Ti2Sn2O7 (C2/m) | PBEsol | hole effective mass mh* harmonically averaged over directions 0.289 m₀ | VRH shear modulus G 40.38 GPa | Hill-averaged Young's modulus 106.2 GPa | Poisson's ratio (Hill) 0.315 | vL (polycrystal) 5.656 km s⁻¹
Ni2CuGa (I4/mmm) | r²SCAN (remark: without LO-TO splitting) | ω_max(Γ) 275 cm⁻¹
Ag3AsO4 (P-43n), +3% biaxial strain in the (001) plane | r²SCAN (remark: doubtful: the gap is so narrow that the bands may be crossed or inverted) | calculated band-gap energy 0.07 eV; vs lab value: unstrained Ag3AsO4 (P-43n): band gap = 1.6 eV (powder)
CsScTe2 (C2/c) | r²SCAN | max. Γ phonon freq. (computed cell) 313.4 cm⁻¹